Computed values

KTaO3 (Pm-3m), -1% biaxial strain in the (001) plane by HSE06@PBE => calculated E_gap 3.96 eV [expt.: unstrained KTaO3 (cubic perovskite, Pm-3m): band gap 3.62 eV (286 K, second of two analyses of same data, Faraday effect)]
As2 B1 Ga1 (P-4m2) by DFT-PBEsol => volume 17.8 Å³ per atom
hcp magnesium by DFT (LDA) => density of electronic states g(E) within roughly 0.2 eV on either side of the Fermi level 0.420 states/eV per atom, shear modulus (VRH average) 20.90 GPa, E_VRH 53.37 GPa, stiffness matrix element C11 68.01 GPa, stiffness matrix element C12 27.75 GPa, stiffness matrix element C13 23.48 GPa [expt.: shear modulus 17 GPa (hcp), Young's modulus 45 GPa (hexagonal), C11 59.5 GPa (hexagonal, single crystal, 298 K), C12 25 GPa (hcp, single crystal, 298 K), C13 21.7 GPa (experimental value quoted from the AIP Handbook)]
Al1 In1 N2 (R-3m), under biaxial strain of +2% in the (0001) plane by DFT-PBE => volume 11.2 Å³ per atom